Calculated properties

formula & space group & system & observed & theory & calculated band gap [eV] \\
\hline
Mg2PN3 & Cmc21 & - & optical gap = 5.0 eV (at an unstated temperature, by diffuse reflectance spectroscopy) & DD-RSH-CAM & 6.1 \\
Ag2ZnGeSe2Te2 & No. 5 & - & - & HSE06 & 0.6 \\
In2S2BrI & No. 25 & - & - & r2SCAN0 & 3.3 \\
wurtz-stannite MgCu2SiS4 & - & -1.2% isotropic strain within the (010) plane & unstrained MgCu2SiS4 (Pmn21): band gap = 3.2 eV (powder, UV/Vis/NIR diffuse reflectance) & sX-LDA & 3.1 \\
MgTl2Se4 & No. 166 & - & - & HSE06+D3(BJ) & 0.7 \\
1T-HfS2 & No. 164 & at a pressure of 4 GPa & HfS2 (CdI2-type layered hexagonal, P-3m1) at ambient pressure: band gap = 2.01 eV (single crystal, 300 K, optical absorption) & GW (G0W0@PBE) & 1.5 \\
TaInSe2 & No. 187 & - & - & HISS & 0.0 \\
Rb2K2SrCa3Sb4 & No. 42 & - & - & HSE06 & 2.0 \\
MoWS4 & No. 187 & - & MoWS4 (alloy, P63/mmc): band gap = 1.4 eV (photoluminescence at ambient conditions) & HSE06+D3(BJ) & 1.2 \\
In4Al2P3As3 & P3m1 & at 4 GPa & - & PBE0 & 2.4 \\
ZnSiO3 & No. 161 & - & - & r2SCANh & 5.6 \\
AlIn3P3Sb & No. 6 & +2.4% strain along [100], no Poisson relaxation & - & HSE06 & 0.7 \\